Simulation summary

Within HSE06, GaAl2B2As5 (R3m) is found to have a formation energy of -0.15 eV per atom. Within r2SCAN+rVV10, Sn2S3 (R-3m) is found to have a density of states within about 0.2 eV of the Fermi level of 0.238 states/eV per atom. Rb3InI4 (Cmmm) was studied in r²SCAN (remark: doubtful), where its hole mass (harmonic mean over directions) equals 4.252 m_e. orthorhombic CuGeO3 (Pmma) (-0.5% biaxial strain in the (001) plane) was studied in r2SCAN+D3(BJ) (remark: not the ground state), where its lattice constant a equals 8.208 Å, its lattice constant b equals 2.922 Å, its lattice constant c equals 4.869 Å, its density equals 5.237 g/cm³, its mean distance to the nearest neighbour equals 1.787 Å and its shortest distance from Cu to its first shell of neighbours equals 1.930 Å. Experiment gives CuGeO3 (Pmma) a = 8.475, b = 2.943, c = 4.802 Å (on the paper's own axes). Experiment gives unstrained CuGeO3 (Pmma) a density of 5.11 g/cm³. TiIr2Ga (Fm-3m) was studied in HSE06, where its lowest optical phonon at the zone centre (negative if imaginary) equals -32.93 cm⁻¹. Rh7Co (Fm-3m) was studied in r²SCAN (remark: not the ground state), where its net magnetic moment equals 0.50 μB per atom. Y2O2BrI (P4mm) (+2.25% shear strain between [110] and [001]) was studied in rVV10, where its lowest optical phonon at the zone centre (negative if imaginary) equals 61.02 cm⁻¹. HfAg (P4/nmm) was studied in PBEsol, where its volume equals 18.7 Å³ per atom. AsP3Te6 (Cm) was studied in mBJ (remark: doubtful: the gap is so narrow that the bands may be inverted), where its hole mass (harmonic mean over directions) equals 0.159 m_e. CuCdGaS3 (Cm) was studied in PBEsol (remark: doubtful: the gap is so narrow that the bands may be inverted), where its mean electron effective mass equals 0.08 electron masses. W2TaVC4 (R-3m) was studied in r²SCAN, where its density equals 13.15 g/cm³, its mean distance to the nearest neighbour equals 2.160 Å, its lattice constant a equals 3.074 Å, its lattice constant c equals 29.98 Å and its mean distance from the W site to its 6 nearest neighbours equals 2.177 Å. SrGe2Te3 (P-3m1) was studied in optB88-vdW, where its calculated smallest direct gap equals 1.240 eV. Within PET-OMAD-S (machine-learned potential), hexagonal Na3Sb (P63/mmc) is found to have an elastic constant C44 of 8.94 GPa, a Poisson's ratio (Hill average) of 0.231, a longitudinal speed of sound in a polycrystal of 3.652 km/s, a transverse speed of sound in a polycrystal of 2.160 km/s and an elastic Debye temperature of 232.1 K. Be4SO3 (Amm2) was studied in HSE06, where its calculated band gap equals 4.20 eV. Within r²SCAN, NbFe2Ni (P4/mmm) (2.5 GPa) is found to have a density of states within about 0.2 eV of the Fermi level of 0.492 states/eV per atom, a mean Fermi velocity of 3.796 10⁵ m/s, a spin polarisation near the Fermi level of -90.41 % and a largest spin moment on one atom of 2.068 μB. Within PET-OMAD-S (machine-learned potential), Au2Cd (Immm) is found to have a shear modulus (Hill average) of 20.71 GPa, a Young's modulus (Hill average) of 58.83 GPa, a Poisson's ratio (Hill average) of 0.420, a longitudinal speed of sound in a polycrystal of 3.088 km/s, a transverse speed of sound in a polycrystal of 1.144 km/s and an elastic Debye temperature of 148.3 K.